Simulation summary

Crystal & Symmetry & System & Functional & Average volume per atom [Å³ per atom] & experimental value \\
\hline
diindium pentatelluride & I4/m & uniaxial strain ε = +1.5% along [001] & PBEsol & 33.5 & unstrained In2Te5 (C2/c): volume 35.19 Å³/atom (diffraction) \\